Computed values

compound	space group	system	functional	result	experiment
Mg4Te3Se	Pmn21	-	an optimally tuned hybrid (PBE-based, with a spin-orbit correction)	calculated Eg^dir − Eg (optimally tuned hybrid) 0.00 eV	-
C14 Laves phase Fe2Ti	-	-	r2SCAN	volume 13.3 Å^3/atom	volume 12.89 Å³/atom (diffraction)
Ti5ON4 (310)	I4/m	-	r2SCAN	work function Φ 2.58 eV	-
Ir2ZrIn	R-3m	-	r2SCAN	magnetic moment 0.24 μB/atom	-
NiAsO3	P-31m	-	r2SCAN+U	fully quasiharmonic direction-averaged coefficient of linear thermal expansion at room temperature (r²SCAN+U) 6.5 ppm/K; percentage of the positive CTE contribution offset by negative-Grüneisen modes at room temperature (r2SCAN+U) 4 %; product of the modulus of elasticity E and the squared mean coefficient of linear thermal expansion at room temperature from r2SCAN with a Hubbard U correction 5.3 J/(m³ K²)	-
spinel Rh2MgO4	-	temperature: 300	HSE06	phonon thermal conductivity along c at room temperature from Boltzmann transport calculations with the HSE06 hybrid functional 70.57 W/(m K)	-
La3ScO6 (lanthanum scandium oxide)	R-3	-	HSE06	calculated lowest direct bandgap 5.63 eV; volumetric mass density 5.64 g/cm3; energy relative to competing phases 32 meV per atom	-
Cu2BeGeS4	I-4	bands: hse06, direction: fastest, kelvin: 300, field: 100, length: 50	ensemble Monte Carlo (on r2SCAN's valleys corrected by HSE06)	peak electron drift velocity 0.80 10⁷ cm/s; field required for 90% of maximum electron velocity 95 kV/cm; relative decrease in electron velocity between the peak-velocity field and twice that field 9 %; electron vd (100 kV/cm) 0.73 10⁷ cm/s; electron ⟨E⟩ at 100 kV/cm 0.079 eV; electron v_avg from x = 0 to 50 nm under an applied field of 100 kV/cm 0.72 10⁷ cm/s	-
BiZrRuO6 (bismuth zirconium ruthenium oxide)	P312	temperature: 300	HSE06	Γ_4ph/Γ_total of heat-carrying modes (300 K, BTE, HSE06) 19.0 %; phonon mean free path at 50% cumulative lattice thermal conductivity at room temperature (BTE, HSE06) 1.5 nm	-
Li2SrAl2Sn2	R-3m	-	r2SCAN	magnetic moment 0.00 μB/atom	-
Zr10In3Bi3	P-62m	-	Ziman's formula (on r2SCAN's electron-phonon coupling, with PBEsol's spin-orbit correction)	relative increase in electron-phonon resistivity with temperature at room temperature in r²SCAN (spin-orbit correction included, if any) 0.350 % per K	-
Sr-Pd-Ag compound SrPd4Ag8	I4/mmm	-	r2SCAN	volumetric mass density 9.59 g/cm3; energy relative to competing phases 19 meV per atom; E_coh 3.35 eV/atom; total density of states (TDOS) at EF 0.28 per eV per atom	-
Sc2SeS2	C2/m	-	r2SCAN	ΔEf -2.09 eV/atom	-
CaZn2F6 (calcium zinc fluoride)	P-31m	-	r2SCAN	calculated energy gap 5.48 eV	-
MgZn2Se3 (magnesium zinc selenide)	Imm2	-	r2SCAN+rVV10	a-axis lattice thermal conductivity at room temperature (r2SCAN, phonon BTE) 14.82 W/(m K); κL along b at room temperature (r2SCAN, phonon BTE) 12.91 W/(m K); lattice thermal conductivity along [001] at room temperature obtained by solving the BTE with r2SCAN force constants 12.81 W/(m K); phonon mean-free-path at a normalised accumulated thermal conductivity of 0.5 at room temperature (Peierls–Boltzmann equation, r²SCAN) 165.9 nm; average lattice thermal conductivity κL at room temperature without isotope scattering (Boltzmann transport equation, r2SCAN) 14.11 W/(m K); relative weight of four-phonon processes in the scattering of heat-conducting phonons at room temperature (r2SCAN Boltzmann transport) 14.6 %	MgZn2Se3 (alloy, P63mc): thermal conductivity 2.287 W/(m K) (295 K, photopyroelectric calorimetry)
Ti2GaSi3 (titanium gallium silicide)	Amm2	-	r2SCAN	K0 134 GPa	-